First-principles data

(1 0 1) RbSrSb surface (space group P4/nmm, tetragonal), 9.3 Å thick film by LDA -> IP 3.02 eV
(0 1 0) MgAu₃Zn₄ surface (space group C2/m, monoclinic), 9.1 Å thick film by GGA-PBEsol -> N(E) within ~0.2 eV of EF 0.288 states/eV per atom
Hf5Fe4Al (space group P4/mmm), (101) surface, 12.2 Å film by PET-OMat-S (machine-learned potential) -> surface formation energy 2.21 J/m^2
(0 1 0) WGeAs surface (space group C2/m, monoclinic), 4.9 Å thick film by r²SCAN+SOC (remark: doubtful: it includes the strain energy of another functional's geometry) -> surface formation energy 1.70 J/m^2
PdPtCu₂ (space group P4/mmm, tetragonal) by r²SCAN+SOC -> theoretical electronic band gap 0.00 eV
V₃Rh₂Pt (space group P4/mmm, tetragonal) by OFR2 -> N(E) within ~0.2 eV of EF 1.010 states/eV per atom
double perovskite Sr₂CoTeO₆ by HSE -> theoretical maximum bandgap in the neighbourhood of the Fermi energy 3.065 eV, theoretical gap between the highest occupied and lowest unoccupied levels 3.065 eV, largest on-site spin moment 2.696 μB [experiment: ordered moment 2.15 μB (for Co, 2.9 K, neutron powder diffraction)]
chalcopyrite cadmium tin arsenide (space group I4̄2d, tetragonal), Se on the Cd site, substitution level 1/8 by GGA-PBEsol (remark: doubtful) -> energy of substitution 1.56 eV
Mg₃BN₃ (magnesium boron nitride) (space group P6₃/m, hexagonal), (0001) facet, 4.5 Å thick film by sX-LDA -> theoretical lowest direct bandgap 2.721 eV
(112̄0) BaFeO₆I surface (space group P312, trigonal), 7.9 Å thick film by r²SCAN+rVV10 (remark: not the ground state) -> theoretical electronic band gap 0.59 eV
CsPbCl2Br (space group P4/mbm), (100) surface, 7.7 Å film by SCAN+rVV10 -> theoretical electronic band gap 3.09 eV [experiment: bulk CsPbCl2Br (alloy, Pnma): band gap 2.88 eV]
NbV₅Fe₂ (space group I4/mmm, tetragonal) by MACE-MPA-0 (machine-learned potential) -> G_VRH 67.98 GPa, Hill Young's modulus EH 184.4 GPa, frequency of the highest optical mode at Γ in the computed cell 293.0 1/cm, alloy formation enthalpy from the P4/mmm parent compounds Nb₃Fe and V₃Fe 60.05 meV/atom, Poisson's ratio from the Hill-averaged bulk and shear moduli 0.356, aggregate compressional wave velocity VP 6.565 km/s